ScCrN2 (Fmmm, No. 69) by r2SCAN+rVV10 => maximal altermagnetic spin-splitting energy 0.29 eV, mean altermagnetic band splitting 0.056 eV, stabilization energy of the best altermagnetic state over the best non-altermagnetic state 9.1 meV per magnetic atom
MnO2 (P63/m) by r2SCAN+U => volume 10 A^3/atom [observed: MnO2 (P42/mnm): volume = 9.25 Å³/atom (diffraction)]
BaPb2WO6 (P2_1/m, No. 11) by r2SCAN => volume 20 A^3/atom
Tl2HgO2 (C2/m, No. 12) by r2SCAN+rVV10, harmonic => min ω_opt(Γ) (r2SCAN, < 0 if imaginary) 46 cm^-1, max. phonon frequency at q = 0 (r2SCAN, without NAC) 578 cm^-1, r2SCAN frequency of the softest cell-doubling mode (imaginary shown as negative) 20 cm^-1, largest imaginary phonon frequency (r2SCAN, given as negative, 0 if none) 0 cm^-1, phonon cutoff frequency from r2SCAN 643 cm^-1, mean phonon wavenumber at the r²SCAN level 187 cm^-1
Hf6Ru3Au4Sn7 (R3, No. 146) by r2SCAN => net magnetization 0.0 Bohr magnetons per atom
Ta4B2O13 (P-1, No. 2) by PBE => net magnetization 0.0 Bohr magnetons per atom
Zr2FeCoSb2 (I-42d, No. 122) by PBE => net magnetization 0.2 Bohr magnetons per atom
Sc3Al2N4 (R-3m, No. 166) by r2SCAN => shear modulus of elasticity 92 GPa, tensile modulus 235 GPa
KVOF3 (Cmc2_1, No. 36) by r2SCAN+rVV10 => net magnetization 0.0 Bohr magnetons per atom
Ba2LaReO6 (I4/m, No. 87) by r2SCAN => volume 16 A^3/atom
SnI2F2 (R3, No. 146) by r2SCAN+rVV10 => E_form -1.5 eV per atom
LiCu2F6 (P4_2/mnm, No. 136) by HSE06 => computed band-gap energy 1.4 eV
hexagonal perovskite rubidium nickel chloride by r2SCAN+U => computed smallest direct gap 3.38 eV
Ca5Ga2As6 (Pbam) by r2SCAN => E_form -1.1 eV per atom
SrPbI4 (Imma, No. 74) by r2SCAN+rVV10 => net magnetization 0.0 Bohr magnetons per atom
Na2TiTeO6 (P-31c, No. 163) by r2SCAN => net magnetization 0.0 Bohr magnetons per atom
ScRh3B (Pmmm, No. 47) by PBEsol => E_form -0.7 eV per atom
PbMnCl4 (I4_1/a, No. 88) by r2SCAN+U => computed smallest direct gap 4.41 eV
Y2NbReN6 (R3) by HSE06 with spin-orbit coupling => ΔE_g (smallest vertical gap minus band gap, HSE06 with SOC) 0.14 eV, HSE06 band gap reduction due to spin-orbit coupling 0.15 eV
Ag2FeNbO6 (R3, No. 146) by PBE => ρ_calc 6.04 g/cm3, energy above the convex hull of competing phases 35 meV per atom, cohesive energy per atom 4.87 eV per atom
CsNbBr3 (P6_3/mmc, No. 194) by HSE06 => computed smallest direct gap 2.37 eV, ρ_calc 4.62 g/cm3
stibivanite (VSb2O5) (C2/c, No. 15) by r2SCAN+U => net magnetization 0.0 Bohr magnetons per atom
CrSbS3 (chromium antimony trisulfide) (Pnma, No. 62), transition: Curie by PBE force theorem, Monte Carlo => force-theorem Curie point 53 K
FeCoSi (Pnma, No. 62) by r2SCAN => maximum local magnetic moment 2.66 μ_B, magnetization 1.03 T, absolute value of the spin polarization at E_F 9 %, E(lowest non-FM order) − E(FM) 78 meV per magnetic atom
Cs2LiMn(CN)6 (Fm-3m, No. 225) by r2SCAN => computed band-gap energy 0.6 eV
TiFeCo2P2 (I-42d) by r2SCAN => volume 13 A^3/atom
PoI2 (C2/m) by HSE06 => computed smallest direct gap 0.70 eV
half-Heusler LiZnAs (F-43m) by r2SCAN => net magnetization 0.0 Bohr magnetons per atom
Sr2NbO3N (Cmc21) by HSE06 => computed smallest direct gap 2.46 eV, ρ_calc 5.30 g/cm3
LiMgFeF6 (P-42_1m, No. 113), element: Li by r2SCAN+U => average lithium binding energy E_b 7.23 eV per atom, average open-circuit voltage (OCV) for full lithium removal 7.23 V, volume expansion on Li insertion, relative to the empty host -1.5 %, ΔE vs. competing phases (all Li extracted) 129 meV per atom, average voltage for complete lithium deintercalation 7.23 V
Mn2NiAu2 (I4/mmm, No. 139) by r2SCAN => B_0 135 GPa
KBS2O8 (I-4, No. 82) by HSE06 => computed smallest direct gap 8.25 eV